{"formula": "ordered AlP0.5As0.5", "sg": "P3m1, no. 156", "case": "at p = 0.5 GPa", "xc": "DFT-PBE", "lattice parameter a [Å]": 3.955, "unit-cell parameter c [Å]": 13.00, "density ρ [g/cm^3]": 3.015, "mean NN distance [Å]": 2.412, "d_min(P–first shell) [Å]": 2.388, "maximum first-shell P–neighbour separation r_max [Å]": 2.407}
{"formula": "TaNbW2Se8", "sg": "Pm, no. 6", "xc": "DFT (r2SCAN)", "D(E) averaged from about 0.4 eV below to about 0.4 eV above EF [states/eV per atom]": 0.552}
{"formula": "VCl3", "case": "sheet, +2.4% biaxial strain in its plane", "xc": "BLYP", "work function φ [eV]": 5.95}
{"formula": "wurtzite ZnTe", "observed": "volume 27.59 Å³/atom (diffraction)", "xc": "PET-OMat-S (machine-learned potential)", "atomic volume [Å³/atom]": 29.6}
{"formula": "trigonal Cs3Sb2Br9", "case": "under uniaxial strain of -1% in the [1-100] direction", "observed": "unstrained Cs3Sb2Br9 (P-3m1): volume 37.80 Å³/atom (diffraction)", "xc": "MACE-MPA-0+D3(BJ) (machine-learned potential)", "atomic volume [Å³/atom]": 37.7}
{"formula": "In2GaAs3", "sg": "Imm2", "xc": "DFT-PBEsol", "ΔEf [eV per atom]": -0.23}
{"formula": "AlBN2", "sg": "P3m1, no. 156", "case": "at p = 4 GPa", "xc": "AM05", "harmonic average of the effective mass of holes over crystal directions [m_0]": 0.861}
{"formula": "W3SnSe6Te2", "sg": "P-6m2", "xc": "rev-vdW-DF2", "remark": "doubtful", "unit-cell parameter c [Å]": 26.95}
{"formula": "Hg2Cd2S3Se", "sg": "P3m1", "case": "-1% biaxial strain in the (11-20) plane", "xc": "DFT (LDA)", "remark": "doubtful: the gap is so narrow that the bands may be crossed or inverted", "theoretical VBM–CBM gap [eV]": 0.02}
{"formula": "La2NiSnO6", "sg": "P21/c", "case": "+0.5% biaxial strain in the (001) plane", "xc": "r2SCANh", "total magnetic moment per atom [μB/atom]": 0.20}
{"formula": "MgSn3O4", "sg": "P4mm, no. 99", "xc": "MACE-MPA-0+D3(BJ) (machine-learned potential)", "lowest ω_opt(Γ) (< 0 if imaginary) [cm^-1]": 32.97}
{"formula": "ordered Hf0.4Ti0.6N", "sg": "I4/mmm, no. 139", "case": "under uniaxial strain of +1.5% in the [100] direction", "xc": "DFT (r2SCAN)", "D(E) averaged from about 0.2 eV below to about 0.2 eV above EF [states/eV per atom]": 0.367}
{"formula": "Ti2InS3", "sg": "P-3m1", "xc": "DFT-PBE", "density ρ [g/cm^3]": 4.362, "mean NN distance [Å]": 2.610, "lattice parameter a [Å]": 3.476, "unit-cell parameter c [Å]": 11.16, "average nearest-neighbor distance at the 6-coordinate Ti site [Å]": 2.453}
{"formula": "Ag2SeBr6", "sg": "Fm-3m, no. 225", "xc": "HSE06@PBE", "theoretical direct gap Eg,dir [eV]": 2.091}
{"formula": "Fe2CoCu", "sg": "P2/m, no. 10", "case": "(001) biaxial strain, ε∥ = +3.6%, ε⊥ = 0", "xc": "EAM (force field)", "E(ε) − E(0) [meV/atom]": 27.22, "direction-averaged in-plane stress σip (positive for tension) [GPa]": 9.377}
{"formula": "beta-Y2Si2O7", "observed": "density 4.05 g/cm³ (keiviite, monoclinic, thortveitite group), a = 6.875, b = 8.97, c = 4.721 Å (powder diffraction, on the paper's own axes)", "xc": "DFT-PBEsol", "density ρ [g/cm^3]": 4.030, "mean NN distance [Å]": 1.746, "lattice parameter a [Å]": 6.854, "b-axis lattice constant [Å]": 8.966, "unit-cell parameter c [Å]": 4.740, "angle β between the conventional lattice vectors a and c [degrees]": 101.8}
{"formula": "CaCu2O4", "sg": "I41/a, no. 88", "case": "ε_biax = -4.5% in the (001) plane", "xc": "DFT-PBEsol", "theoretical direct gap Eg,dir [eV]": 0.799}
{"formula": "GaAl2", "sg": "I4/mmm", "case": "-0.8% uniaxial strain along [100]", "xc": "AM05", "theoretical VBM–CBM gap [eV]": 0.00}
{"formula": "CrVAs2Cl2", "sg": "P-6m2, no. 187", "case": "under uniaxial strain of +1% in the [11-20] direction", "xc": "DFT (LDA)", "remark": "doubtful", "D(E) averaged from about 0.4 eV below to about 0.4 eV above EF [states/eV per atom]": 0.593, "largest atomic spin magnetic moment [μ_B]": 0.748}
{"formula": "Mg2ZrSnO6", "sg": "Fm-3m, no. 225", "xc": "DFT (r2SCAN)", "theoretical VBM–CBM gap [eV]": 1.61}
{"formula": "AgIn", "sg": "P-6m2, no. 187", "case": "ε_biax = -1% in the (11-20) plane", "xc": "DFT-PBE", "D(E) averaged from about 0.2 eV below to about 0.2 eV above EF [states/eV per atom]": 0.310, "⟨vF⟩ [10⁵ m/s]": 11.14, "direction-averaged in-plane stress σip (positive for tension) [GPa]": -0.677}
{"formula": "Ba2CaWS6", "sg": "I4/m, no. 87", "case": "ε_biax = +3% in the (100) plane", "xc": "CHGNet 0.3.0+D3(BJ) (machine-learned potential)", "E(ε) − E(0) [meV/atom]": 6.112, "direction-averaged in-plane stress σip (positive for tension) [GPa]": 1.362}
{"formula": "InB3N4", "sg": "Imm2", "xc": "PET-MAD-S 1.6 (machine-learned potential)", "remark": "doubtful: it includes the strain energy of another functional's geometry", "ΔEf [eV per atom]": -0.18}
{"formula": "PtPdSi2", "sg": "Pmn21, no. 31", "case": "ε_biax = +0.8% in the (100) plane", "xc": "MACE-MPA-0 (machine-learned potential)", "atomic volume [Å³/atom]": 15.0}